Q: What does WC give for Sr$_2$HfSnO$_6$ [I4/m, No. 87]?
A: The calculated direct band gap is 4.181 eV.

Q: What does revPBE give for RuIn3 [P42/mnm] (-1.5% uniaxial strain along [001])?
A: The calculated electronic band gap is 0.2 eV.

Task: estimate the AM05 result for TaMn3Zn4 [Cmmm] (+1.5% biaxial strain in the (100) plane).
Answer: near-Fermi-level density of states (DOS, window half-width ≈ 0.2 eV) 0.640 states/eV per atom, spin polarization ratio near the Fermi energy -19.84 % and largest atomic spin magnetic moment 2.956 Bohr magnetons

Q: What does WC give for MnFe2Pt2Ni7 [Pmmm]?
A: The net magnetic moment μ is 1.2 μB per atom.

Task: estimate the vdW-DF-cx result for hexagonal tantalum diboride.
Answer: lowest Γ-point phonon frequency excluding acoustic modes (imaginary reported as negative) 411.4 cm⁻¹

Task: estimate the rev-vdW-DF2 result for Sn$_2$SeTe [Amm2, No. 38] (+3% biaxial strain in the (001) plane).
Answer: average volume per atom 31 Å³ per atom

Task: estimate the DFT (PBEsol) result for RuCo$_2$Ni$_2$Si$_{10}$ [R3m, No. 160] (+2.4% biaxial strain in the (0001) plane).
Answer: lattice strain Δd/d$_0$ of the (0001) planes -2.077 %

Task: estimate the r2SCAN meta-GGA result for TlSbSe$_2$ [R$\bar{3}$m, No. 166] (remark: doubtful: the gap is so narrow that the bands may be crossed or inverted).
Answer: calculated direct band gap 0.054 eV
In experiments on TlSbSe2 (monoclinic, P21), the band gap is 0.82 eV (single crystal).

Task: estimate the DFT (PBEsol) result for WZrTi$_2$Si$_8$ [Amm2, No. 38].
Answer: average volume per atom 14 Å³ per atom

Q: What does DFT-LDA give for TiTaSi$_4$ [P2$_1$/m, No. 11] (+0.5% biaxial strain in the (001) plane)?
A: The near-Fermi-level density of states (DOS, window half-width ≈ 0.4 eV) is 0.405 states/eV per atom, the strain energy is 0.600 meV/atom and the mean in-plane stress σ$_∥$ (positive = tensile) is 1.452 GPa.

Q: What does PET-OMat-S (machine-learned potential) give for SrWO2Se [P4/mmm]?
A: The C$_{44}$ is 13.09 GPa and the Poisson's ratio (Hill) is 0.330.

Q: What does DFT (PBEsol) give for Cu$_2$ZrP$_2$ [P$\bar{3}$m1, No. 164] (+1.6% biaxial strain in the (0001) plane)?
A: The near-Fermi-level density of states (DOS, window half-width ≈ 0.2 eV) is 0.136 states/eV per atom, the strain energy is 6.205 meV/atom and the mean in-plane stress σ$_∥$ (positive = tensile) is 4.215 GPa.

Task: estimate the PET-OMAD-S (machine-learned potential) result for YScIn$_2$N$_4$ [P4/mmm, No. 123].
Answer: formation enthalpy -0.8 eV/atom

Q: What does DFT (PBE) give for AlIn$_2$GaO$_6$ [P$\bar{6}$m2, No. 187]?
A: The G$_{Hill}$ is 79.70 GPa, the Young's modulus E in the Hill approximation is 207.6 GPa, the C$_{11}$ is 269.4 GPa, the C$_{12}$ is 137.0 GPa and the C$_{13}$ is 122.7 GPa.

Task: estimate the DFT (PBE) result for Ta$_7$Cr$_3$B$_8$ [P6/mmm, No. 191].
Answer: formation enthalpy -0.7 eV/atom

Q: What does PET-OMat-S (machine-learned potential) give for TiNbCu$_3$ [I4mm, No. 107] (+0.75% shear strain between [110] and [001])?
A: The strain energy is 0.183 meV/atom and the shear stress τ is 0.552 GPa.

Task: estimate the PET-OMAD-S (machine-learned potential) result for Pb$_2$SnNb$_3$O$_9$ [P$\bar{3}$m1, No. 164].
Answer: average volume per atom 13 Å³ per atom

Q: What does optB88-vdW give for WMoO4 [P-6m2]?
A: The CBM effective mass is 0.67 m_e.

Q: What does PET-OMAD-S+D3(BJ) (machine-learned potential) give for tetragonal zinc phosphide (-1% biaxial strain in the (100) plane)?
A: The average volume per atom is 17 Å³ per atom.
Experimentally, unstrained Zn3P2 (P42/nmc) has a volume of 18.59 Å³/atom (diffraction).

Q: What does LDA+SOC give for La$_3$AlGe [Pm$\bar{3}$m, No. 221]?
A: The near-Fermi-level density of states (DOS, window half-width ≈ 0.2 eV) is 1.136 states/eV per atom.

Q: What does SevenNet-l3i5 (machine-learned potential) give for SnGe [P6$_3$mc, No. 186]?
A: The incompressibility is 56 GPa.

Task: estimate the r2SCAN meta-GGA result for Ti$_2$V$_6$AgO$_{13}$ [P1, No. 1].
Answer: largest atomic spin magnetic moment 2.290 Bohr magnetons

Q: What does DFT (PBEsol) give for Mo$_2$CrN$_3$ [Cmc2$_1$, No. 36] (+2.4% biaxial strain in the (001) plane)?
A: The d$_{max}$ from Mo to its first coordination shell is 2.185 Å and the lattice strain Δd/d$_0$ of the (001) planes is -1.605 %.

Q: What does DFT (PBE) give for TiCrSn [Pnma, No. 62]?
A: The largest atomic spin magnetic moment is 0.150 Bohr magnetons.

Task: estimate the PW91 result for VWCO [R3m].
Answer: near-Fermi-level density of states (DOS, window half-width ≈ 0.2 eV) 0.492 states/eV per atom and average band velocity magnitude at E$_F$ 4.036 10⁵ m/s

Task: estimate the DFT (PBE) result for MgCd$_2$ZnO$_4$ [P3m1, No. 156].
Answer: average volume per atom 14 Å³ per atom

Task: estimate the DFT (PBE) result for MgCr$_4$S$_8$ [R3m, No. 160] (remark: doubtful: the average over energy may be far from the value at the Fermi level itself, and can even change the other way).
Answer: near-Fermi-level density of states (DOS, window half-width ≈ 0.4 eV) 0.380 states/eV per atom

Q: What does DFT (PBEsol) give for TiWTe$_8$ [P422, No. 89] (+2.4% biaxial strain in the (001) plane)?
A: The mean in-plane stress σ$_∥$ (positive = tensile) is 2.088 GPa.

Task: estimate the PET-OMat-S (machine-learned potential) result for Co$_4$N (tetracobalt nitride) [Pm$\bar{3}$m, No. 221].
Answer: incompressibility 213 GPa

Q: What does MACE-MPA-0 (machine-learned potential) give for InAl$_2$N$_3$ [P3m1, No. 156] (on the lattice of GaAl2N3)?
A: The C$_{44}$ is 41.83 GPa, the Poisson's ratio (Hill) is 0.378, the polycrystalline longitudinal sound velocity is 7.954 km s⁻¹, the transverse sound velocity v$_t$ of the polycrystalline aggregate is 3.518 km s⁻¹ and the Θ$_D$ (elastic) is 531.6 K.

Task: estimate the r2SCAN meta-GGA result for HfZrO$_4$ (HZO) [Pc, No. 7].
Answer: ε$_s$ 19
In the lab, Hf0.5Zr0.5O2 (alloy, Pca21) shows a static permittivity of 33.66 (at 100 kHz, 12 nm ALD ferroelectric film between TiN electrodes, annealed at 500 °C, from butterfly-shaped voltage sweep, capacitance-voltage).

Q: What does GFN1-xTB (tight binding) give for h-boron nitride (+2% biaxial strain in the (0001) plane, other dimensions held)?
A: The CBM effective mass is 0.73 m_e.